First-principles data

Calculations on a Mg substitutional on Li (Mg_Li) in tetragonal InLiO (indium lithium oxide) [#123] (under -1.5% of biaxial strain in the (001) plane (on the ordered crystal's own axes), 25% Mg) with SCAN yield a density of states within about 0.4 eV of the Fermi energy of 0.137 states/eV per atom.
Calculations on the (100) surface of β-Ga₂O₃ [#12] (18.2 Å film) with PW91 yield an electron affinity of 5.2 eV. In experiments on it, the electron affinity is 4 eV (single crystal, (100) face, photoemission spectroscopy).
With PBEsol, we obtain for an As substitutional on C (As_C) in trigonal In₂CS [#156] (1 in 9) an a of 3.841 Å, a c lattice constant of 6.646 Å, an average nearest-neighbor distance at the 4-coordinate dopant site of 2.597 Å and a lattice volume change on a per-atom basis of 3.415 %.
With r²SCAN+D3(BJ), we obtain for an ultrathin sheet of 1T-SnSe₂ (1 layer) an ionization potential (IP) of 6.3 eV.
Calculations on a neutral Nb-on-Mo antisite in NbMoN2 [Pmm2] (32-atom cell, from the pure elements) with PBE yield an E_form of -1.7 eV.
With LDA, we obtain for the (001) surface of Mg2Zn [C2/c] (7.5 Å film) an electron work function of 4.0 eV.
Calculations on neutral B at an interstitial site (Bᵢ) in L10 FeNi (32-atom cell, Fe-rich) with PBEsol yield an E_form of 0.5 eV.
With PBEsol+SOC, we obtain for an ultrathin sheet of WNbS₂TeSe (remark: doubtful) an electron work function of 5.7 eV.